AgInI2 [I4/mcm]; MACE-MPA-0 (machine-learned potential); V/N 35 A^3/atom
TiS2 [P-3m1]; PBE+D3(BJ); V/N 18 A^3/atom [experimental value: volume = 18.96 Å³/atom (diffraction)]
Nb [Im-3m]; ADP (force field); V/N 18 A^3/atom [experimental value: volume = 17.98 Å³/atom (diffraction)]
Cd3Se2Te [Cmc2_1], -1% (010) biaxial strain; SevenNet-l3i5+D3(BJ) (machine-learned potential); V/N 30 A^3/atom
W3MoS2Se6 [Pm], +3% uniaxial strain along [010]; optB88-vdW; V/N 21 A^3/atom
Ca2NbSnO6 [I4/m]; MACE-MPA-0 (machine-learned potential); V/N 13 A^3/atom
half-Heusler ScPdSb, +1.5% (110) biaxial strain; SevenNet-l3i5+D3(BJ) (machine-learned potential); V/N 21 A^3/atom
Si5Ge3 [P-43m], -2.4% biaxial strain in the (111) plane; DFT-PBE; V/N 21 A^3/atom